DFT results

Measurements on Hg2TeO3 (Pma2) find a = 10.576, b = 5.958, c = 3.749 Å (diffraction, on the paper's own axes) and a density of 8.108 g/cm³ (magnolite, calculated from X-ray cell). At the rVV10 level, mercury(I) tellurite (No. 28) shows a cell length a of 11.52 Å, a b lattice parameter of 5.904 Å, a lattice parameter c of 3.592 Å, a crystal density of 7.840 g/cm^3 and an average nearest-neighbor distance of 2.030 Å.
At the DFT-PBEsol level, Ni$_8$GeSi$_7$ (No. 6) ((100) in-plane biaxial strain of +1%) shows a cell length a of 5.512 Å, a b lattice parameter of 3.362 Å, a lattice parameter c of 10.45 Å, a crystal density of 6.334 g/cm^3, an average nearest-neighbor distance of 2.281 Å and a d$_{min}$(Ge–first shell) of 2.332 Å.